Computed values

| Crystal | Space group | System | experimental value | Method | Remark | Result |
|---|---|---|---|---|---|---|
| cubic Sn₃C₅ | P-43m | - | - | PBE | doubtful: it includes the strain energy of another functional's geometry | enthalpy of formation 1.16 eV/atom |
| Cu3Ga | P63/mmc | - | - | PBE | - | a-axis lattice constant 5.258 Å; unit cell dimension c 4.251 Å |
| trigonal Mg₃SSe₂(10-10) | P-3m1 | film thickness 9.8 Å | - | LDA | doubtful: it includes the strain energy of another functional's geometry | specific surface energy 1.25 J m⁻² |
| InBeN | Cmce | (001) surface, 5.0 Å film | - | r²SCAN | - | ionization energy 4.28 eV |
| trigonal GaAl₂Li₃O₆(10-10) | P31m | film thickness 4.6 Å | - | PBE | - | specific surface energy 1.12 J m⁻² |
| Au | Fm-3m | (111) surface, 7.1 Å film | work function = 5.3 eV (single crystal, (111) face) | PBE | - | work function φ 5.15 eV |
| monoclinic BiSbS₃ | P2₁/m | ultrathin sheet, 2-layer stack | - | HSE06@PBE | - | computed smallest direct gap 1.166 eV |
| rammelsbergite (NiAs₂) | - | - | a = 4.758, b = 5.795, c = 3.544 Å (diffraction, on the paper's own axes), density = 7.1 g/cm³ (rammelsbergite, specific gravity of natural mineral, ±0.1) | r²SCAN | - | a-axis lattice constant 4.749 Å; b-axis length 5.770 Å; unit cell dimension c 3.557 Å; crystallographic density Dx 7.106 g/cm3; average nearest-neighbor distance ⟨dNN⟩ 2.347 Å; shortest interatomic distance 2.347 Å |
| Heusler Ni₂MnGe(110) | - | film thickness 4.0 Å | - | LDA | - | DOS within ~0.2 eV of EF 0.662 states/eV per atom; spin polarization near the Fermi level -5.74 %; maximum atom-resolved spin moment 4.175 μB |
| SiGe5N8 | Pm | neutral Ge vacancy (site 2 of 5), 28-atom cell, from the pure elements | - | PET-OMat-S (machine-learned potential) | - | E_form 8.85 eV |
| cubic PdTe₂ | Pa-3 | neutral Pd vacancy defect (Vac_Pd), 24-site supercell, μ_Te at the Te-rich limit | - | PBEsol | doubtful | E_form 0.16 eV |
| monoclinic Bi₃SbS₂Te₄ | Cm | ultrathin sheet, 1 monolayer | - | rVV10 | doubtful | electron affinity χ 4.48 eV |
| In2SeS | R3m | sheet, 3 layers | - | PBEsol+D3(BJ) | doubtful | electron affinity χ 5.14 eV |
| trigonal In₃NP₂ | P3m1 | N-site S (S_N), 1/4 substitution | - | WC | doubtful: it includes the strain energy of another functional's geometry | substitutional energy -2.26 eV |
| monoclinic ordered ZnSe₀.₅Te₀.₅ | Cm | neutral interstitial O (Oᵢ), referenced to the elemental phases, 32 atoms per supercell, biaxial ε∥ = -1.5% in (11-20) | - | r²SCAN+rVV10 | doubtful: it includes the strain energy of another functional's geometry | E_form -0.20 eV |
| orthorhombic MoTi(010) | Cmmm | film thickness 21.0 Å | - | PBE | - | average nearest-neighbor distance ⟨dNN⟩ 2.678 Å; extent of the slab's atomic coordinates along the surface normal 18.64 Å; shortest interatomic distance 2.676 Å |
| tetragonal Fe₂B | I4/mcm | - | volume = 9.24 Å³/atom (diffraction) | PBEsol | - | atomic volume 8.7 Å^3/atom |
| tetragonal Ta₄N₅ | I4/m | neutral Ta vacancy defect (Vac_Ta), 36-site supercell, μ_Ta at the Ta-rich limit | - | LDA | doubtful: it includes the strain energy of another functional's geometry | E_form 3.32 eV |
| chalcopyrite GaCuSe₂(110) | - | film thickness 5.9 Å | - | PET-OMat-S (machine-learned potential) | - | specific surface energy 0.30 J m⁻² |
| MgZnSnGeO6 | R3 | - | - | PBEsol | - | computed widest DOS gap near the Fermi level EF 2.333 eV; computed HOMO-LUMO energy gap ΔEHL 2.333 eV |
| monoclinic HfSn₂GeN₄ | Cm | - | - | LDA | - | computed widest DOS gap near the Fermi level EF 1.323 eV; computed HOMO-LUMO energy gap ΔEHL 1.323 eV |
| BaCaCd4Sb4 | P2/m | - | - | PBE | - | a-axis lattice constant 7.916 Å; b-axis length 4.807 Å; unit cell dimension c 8.271 Å; lattice parameter β (conventional cell) 90.24 degrees |
| LiAlS2 | P3m1 | neutral Al vacancy, 36-atom cell, from the pure elements | - | MACE-MPA-0 (machine-learned potential) | - | E_form 2.77 eV |
| LiAg3O2 | Ibam | Zn substituting for Li, 1 in 4 | - | PET-OMat-S (machine-learned potential) | - | substitutional energy 1.54 eV |